Simulation summary

PBEsol gives Ga5N2P2Sb (R3m) (remark: doubtful) a density of states within about 0.2 eV of the Fermi level of 0.207 states/eV per atom.
r2SCAN+D3(BJ) gives TaPt (P4/nmm, tetragonal) (biaxially strained by +3% in the (100) plane) a density of states within about 0.2 eV of the Fermi level of 0.437 states/eV per atom, a mean Fermi velocity of 5.996 10⁵ m/s, an energy relative to the unstrained cell of 20.96 meV/atom and a mean in-plane stress, positive in tension of 6.220 GPa.
r2SCAN-L predicts that AlLa (Pm3̄m, cubic) has a density of states within about 0.2 eV of the Fermi level of 0.327 states/eV per atom and a mean Fermi velocity of 4.971 10⁵ m/s.
HSE06 gives MoGeAs (P4/nmm, tetragonal) a density of states within about 0.2 eV of the Fermi level of 0.500 states/eV per atom.
HSE06 predicts that Zr₄AlC₂Sb (P6̄m2, hexagonal) has a density of states within about 0.2 eV of the Fermi level of 0.288 states/eV per atom.
rMS-RPBEl predicts that molybdenum monoarsenide (P6̄m2, hexagonal) (-3% axial strain in the [0001] direction) has a density of states within about 0.2 eV of the Fermi level of 0.480 states/eV per atom, a mean Fermi velocity of 5.178 10⁵ m/s, a Drude plasma energy (mean over directions) of 4.926 eV, a Drude plasma energy (in the basal plane) of 4.736 eV, a Drude plasma energy (along c) of 5.286 eV and a resistivity times mean free path, ρλ (mean over directions) of 12.19 10⁻¹⁶ Ω m².
HSE06 predicts that TiNbGa₆ (P4/mmm, tetragonal) (cell parameters taken from TiNbAl₆) has a density of states within about 0.2 eV of the Fermi level of 0.197 states/eV per atom.
PBEsol gives Ta₂SiC (Imm2, orthorhombic) (cell parameters taken from W₂SiC) a density of states within about 0.2 eV of the Fermi level of 0.311 states/eV per atom and a mean Fermi velocity of 3.644 10⁵ m/s.
optB86b-vdW gives V₂Cu₂C (R3̄m, rhombohedral) (cell parameters taken from V₂Pd₂C) a density of states within about 0.2 eV of the Fermi level of 0.845 states/eV per atom.
HSE06 predicts that TaNbCN (P-3m1) has a density of states within about 0.2 eV of the Fermi level of 0.378 states/eV per atom, a shear modulus (Hill average) of 213.2 GPa, a Young's modulus (Hill average) of 523.8 GPa, an elastic constant C11 of 564.9 GPa, an elastic constant C12 of 149.9 GPa and an elastic constant C13 of 192.1 GPa.
r²SCAN gives NaCu₂ (Fd3̄m, cubic) a density of states within about 0.2 eV of the Fermi level of 0.263 states/eV per atom, a Drude plasma energy (mean over directions) of 5.838 eV and a resistivity times mean free path, ρλ (mean over directions) of 12.53 10⁻¹⁶ Ω m².
r²SCAN gives Hf₄ZnSnO₂ (P6̄m2, hexagonal) (remark: doubtful: it relaxed to a cell whose proportions differ from the given one's by over 8%) a density of states within about 0.2 eV of the Fermi level of 0.477 states/eV per atom.
LDA gives barium disilicide (P3̄m1, trigonal) (cell parameters taken from CaSi₂) a density of states within about 0.2 eV of the Fermi level of 0.342 states/eV per atom and a mean Fermi velocity of 5.823 10⁵ m/s.
PBEsol gives HfNbMn₂ (P4/mmm, tetragonal) a density of states within about 0.2 eV of the Fermi level of 0.799 states/eV per atom, a mean Fermi velocity of 3.663 10⁵ m/s, a spin polarisation near the Fermi level of -13.69 %, a shear modulus (Hill average) of 82.73 GPa, a Young's modulus (Hill average) of 218.7 GPa and an elastic constant C11 of 385.5 GPa.
HSE06 gives V₅Si (R3̄m, rhombohedral) (cell parameters taken from Ti₅Si) (remark: doubtful: a control may not isolate what it is meant to, or may not be quite as described) a density of states within about 0.2 eV of the Fermi level of 1.019 states/eV per atom.
PBEsol predicts that hexagonal Pd₂Ge (biaxially strained by -3% in the (0001) plane, cell otherwise fixed) has a density of states within about 0.2 eV of the Fermi level of 0.200 states/eV per atom, an energy relative to the unstrained cell of 35.89 meV/atom and a mean in-plane stress, positive in tension of -14.31 GPa.
LDA predicts that epsilon-tricobalt nitride has a density of states within about 0.2 eV of the Fermi level of 1.331 states/eV per atom, a spin polarisation near the Fermi level of -37.95 % and a largest spin moment on one atom of 0.768 μB.
r2SCAN+SOC gives NbRh5 (Cmmm) (+1.2% biaxial strain in the (001) plane) a density of states within about 0.2 eV of the Fermi level of 0.788 states/eV per atom, an energy relative to the unstrained cell of 5.517 meV/atom and a mean in-plane stress, positive in tension of 4.912 GPa.
BEEF-vdW predicts that Au2AgSi (R-3m) has a density of states within about 0.2 eV of the Fermi level of 0.317 states/eV per atom and a mean Fermi velocity of 9.280 10⁵ m/s.
r²SCAN gives CdCu (P6̄m2, hexagonal) a density of states within about 0.2 eV of the Fermi level of 0.304 states/eV per atom and a mean Fermi velocity of 12.10 10⁵ m/s.
SOGGA gives V₄GaC₂As (P6̄m2, hexagonal) a density of states within about 0.2 eV of the Fermi level of 0.544 states/eV per atom.
LDA gives Pb₂Fe₂OS₂F₂ (I4/mmm, tetragonal) a density of states within about 0.2 eV of the Fermi level of 0.581 states/eV per atom, a spin polarisation near the Fermi level of -45.55 % and a largest spin moment on one atom of 3.092 μB.
As measured, FePd3 (ordered AuCu3 type, Pm-3m) at ambient pressure has an ordered moment of 2.73 μB (for Fe). r²SCAN gives L12 FePd3 (Pm-3m) (at 10 GPa) a density of states within about 0.2 eV of the Fermi level of 0.556 states/eV per atom, a mean Fermi velocity of 4.132 10⁵ m/s, a spin polarisation near the Fermi level of -44.49 % and a largest spin moment on one atom of 3.533 μB.
SOGGA predicts that VWSe₂Te₂ (P6̄m2, hexagonal) has a density of states within about 0.2 eV of the Fermi level of 0.311 states/eV per atom, a spin polarisation near the Fermi level of -7.96 % and a largest spin moment on one atom of 0.888 μB.